First-principles data

compound; symmetry; case; expt.; functional; remark; result
Pd2SrAs2; Fmmm, #69; -; -; PET-OMat-S (machine-learned potential); -; cell volume per atom 20 Å3/atom
hexagonal MgB2; -; at 20 GPa; -; WC; "doubtful; without LO-TO splitting"; highest-frequency Γ mode without LO–TO splitting 748 cm-1
GaAl3Sb4; P-43m, #215; -; -; PBEsol; -; cell volume per atom 29 Å3/atom
Na2Te; Fm-3m; -3% uniaxial strain along [001]; unstrained Na2Te (Fm-3m): volume = 32.42 Å³/atom (diffraction); r2SCAN; -; cell volume per atom 31 Å3/atom
WV; Pm-3m, #221; -; -; r2SCAN; -; N(E) within ~0.4 eV of E_F 0.852 states/eV per atom
Ni3Si; Pm-3m; -1.6% uniaxial strain along [111]; -; PET-MAD-S 1.6 (machine-learned potential); -; "strain energy 2.984 meV per atom; uniaxial stress (+ tensile, − compressive) -5.762 GPa"
K2CsSb; Fm-3m, #225; -; -; r2SCAN; -; enthalpy of formation -0.6 eV/atom
K2BrCl; P4/mmm; -; -; PBE; -; "harmonic average of the effective mass of holes over crystal directions 1.534 mₑ; KCl–KBr mixing energy (Fm-3m endmembers as reference) 8.838 meV per atom"
zinc-blende CdS; F-43m; +3% biaxial strain in the (001) plane; CdS (F-43m): highest zone-centre phonon = 246 cm⁻¹ (film, 4.1 nm, 100 K, in situ resonant Raman); PBEsol; without LO-TO splitting; highest-frequency Γ mode without LO–TO splitting 233 cm-1
In2Sn; Fm-3m, #225; -; -; PBEsol; -; softest optical mode frequency at q = 0 (negative if unstable) 89.68 cm-1
minrecordite ZnCaC2O6; -; -; -; PBEsol; -; K_0 103 GPa
Al2NiRh; P4/mmm, #123; -; -; PBEsol; -; "N(E) within ~0.2 eV of E_F 0.414 states/eV per atom; average band velocity magnitude at E_F 4.836 10⁵ m/s; isotropic shear modulus μ (Hill approximation) 85.85 GPa; Hill-averaged Young's modulus 223.9 GPa; elastic tensor component C11 265.7 GPa; elastic tensor component C12 146.3 GPa"
half-Heusler PdLuSb; -; -; -; PET-OMAD-S (machine-learned potential); without LO-TO splitting; highest-frequency Γ mode without LO–TO splitting 152 cm-1
SrBa7; Fm-3m, #225; -; -; PBEsol; -; "N(E) within ~0.4 eV of E_F 1.662 states/eV per atom; isotropic shear modulus μ (Hill approximation) 4.29 GPa; Hill-averaged Young's modulus 11.04 GPa; elastic tensor component C11 9.83 GPa; elastic tensor component C12 8.08 GPa; elastic tensor component C44 10.47 GPa"
AlSrGeH; P3m1, #156; +2% biaxial strain in the (0001) plane, other dimensions held; -; GLLB-SC; -; calculated energy band gap 1.5 eV
SnSiO4; I-4, #82; -; -; PBEsol; doubtful; harmonic average of the effective mass of holes over crystal directions 4.394 mₑ
double perovskite IrLaBa2O6; R-3, #148; on the lattice of Ba2LaTaO6; -; PBEsol; -; "mean nearest-neighbour (NN) spacing 2.183 angstrom; average Ir-site bond length (6 nearest neighbors) 1.979 angstrom"
AlLaGe; I4_1md, #109; -; a = 4.334, c = 14.81 Å (LaPtSi-type tetragonal, single crystal, 250 K, single-crystal x-ray diffraction); PBEsol; -; "unit-cell parameter a 4.308 angstrom; unit-cell parameter c 14.74 angstrom; density ρ 5.790 g/cm³; mean nearest-neighbour (NN) spacing 2.726 angstrom"
MoP; P-6m2, #187; at 8 GPa; MoP (P-6m2) at ambient pressure: volume = 14.35 Å³/atom (diffraction); r2SCAN; -; cell volume per atom 14 Å3/atom
AlB2-type ScB2; P6/mmm, #191; -0.8% biaxial strain in the (10-10) plane; unstrained ScB2 (P6/mmm): volume = 10.08 Å³/atom (diffraction); PBE; -; cell volume per atom 10 Å3/atom
Sr2NH; R-3m, #166; +2.4% uniaxial strain along [11-20], other dimensions held; -; vdW-DF-cx; -; calculated smallest valence-to-conduction band gap at the same k-point 1.832 eV
hexagonal NiSb; -; -; -; PBEsol; -; "ρλ figure of merit for basal-plane transport 9.563 10⁻¹⁶ Ω m²; ρλ product along [001] 10.34 10⁻¹⁶ Ω m²"
NaP3; R-3m, #166; -; -; PBEsol; without LO-TO splitting; highest-frequency Γ mode without LO–TO splitting 744 cm-1
NbB; Cmcm, #63; on the lattice of WB; -; PBEsol; -; "N(E) within ~0.2 eV of E_F 0.213 states/eV per atom; average band velocity magnitude at E_F 6.576 10⁵ m/s; unscreened plasma energy averaged over polarisation directions 5.282 eV; direction-averaged resistivity scaling figure of merit (ρ_0λ) 12.87 10⁻¹⁶ Ω m²"